Simulation summary

formula	symmetry	case	functional	remark	result	measured
SnSrTe2	Cm	-	HSE06	-	mean Te-site bond distance (CN = 6) 3.304 Å	-
LaBa2S3	P-3m1	on the lattice of Ca2LaS3	HSE06	-	mean density of states in a window of roughly ±0.2 eV centred on EF 0.217 states/eV per atom	-
MgZn4S2Se3	R3m	-	PBEsol	-	formation energy from the elements -0.84 eV atom⁻¹	-
ZnBeGe2As4	I-4	-	PET-OMat-S (machine-learned potential)	without LO-TO splitting	highest-frequency Γ mode without LO–TO splitting 501 cm-1	-
HgIn2Te2	P21/m	-	SG4	-	average volume per atom 29.3 A^3/atom	-
tetradymite-type Bi2Te2Se	-	-1.5% uniaxial strain along [1-100]	r2SCAN+D3(BJ)	-	lattice parameter a 4.259 Å; c 31.01 Å; crystallographic density Dx 7.621 g/cm³; average nearest-neighbor distance 3.041 Å; minimum distance from Te to its nearest neighbors 3.030 Å; maximum distance from Te to its first-shell neighbors 3.038 Å	unstrained Bi2Te2Se (R-3m): a = 4.284, c = 29.669 Å (X-ray diffraction); unstrained Bi2Te2Se (kawazulite, R-3m): density 8.08 g/cm³ (calculated from X-ray cell)
InAu2CaS4	I-42m	-	HSE06	-	mean density of states in a window of roughly ±0.2 eV centred on EF 0.122 states/eV per atom; C11 95.09 GPa; C12 125.8 GPa; C13 23.29 GPa; C33 78.17 GPa; C44 5.78 GPa	-
CsKAgSb	P21/m	-3.6% biaxial strain in the (001) plane	PBEsol	-	energy difference ΔE with respect to the unstrained lattice 5.621 meV/atom; average in-plane stress (tensile positive) -0.676 GPa	-